Calculated properties

formula & space group & system & method & remark & result & experiment \\
\hline
AgInS2 (silver indium sulfide) & Pna21 & (0 1 0)-oriented surface, t_film = 8.2 Å & r²SCAN+rVV10 & - & surface energy 0.5 J/m2 & - \\
KO3Br(11-20) surface & R3m & t_film = 11.8 Å & DFT-HSE06 & - & ionisation energy 7.5 eV & - \\
Nb2W2SSe7 & Pm & - & r²SCAN+rVV10 & doubtful: it includes the strain energy of another functional's geometry & formation energy -0.8 eV per atom & - \\
Zn2SnGeN4 & Pc & - & DFT-r2SCAN & - & m_e* 0.14 m₀ & - \\
Sc4Al3N7 & R-3m & - & DFT-PBEsol & - & formation energy -1.7 eV per atom & - \\
Ge3C & P3m1 & - & vdW-DF-cx & - & DOS within ~0.2 eV of E_F 0.122 states/eV per atom & - \\
HfW(1 1 0) surface & Pm-3m & t_film = 7.0 Å & DFT-PBE & - & work function φ 4.6 eV & - \\
zeta-Fe2N-type ditungsten carbide & - & - & DFT-PBEsol & - & cell length a 4.713 Å; cell length b 6.043 Å; c-axis lattice parameter 5.182 Å & a = 4.719, b = 6.017, c = 5.181 Å (single crystal, single-crystal X-ray diffraction, on the paper's own axes) \\
ordered GaTe0.5Se0.5 & P3m1 & nanosheet, 2 layers thick & PBE+D3 & doubtful & ionisation energy 5.5 eV & - \\
Ga4Te2SeS & P3m1 & Si_Ga center (site 1 of 4), 1/16 substitution & DFT-r2SCAN & - & computed largest energy gap near the Fermi level 0.678 eV; computed HOMO-LUMO gap 0.000 eV & - \\
Ga3AlN4 & Pmc21 & - & HSE06@PBE & - & computed energy gap 3.5 eV & Al0.25Ga0.75N (alloy): optical gap 4.2 eV (film, nanostructure, 10 K, approximate absorption edge, waveguide layer in GaN quantum dot heterostructure, photoluminescence excitation) \\
GaAl2As3 & - & film, in (100) orientation,, t_film ≈ 8 Å, surface ∥ parent {110}_cubic, outermost As → Sb & HSE06@PBE & - & ionisation energy 5.0 eV & - \\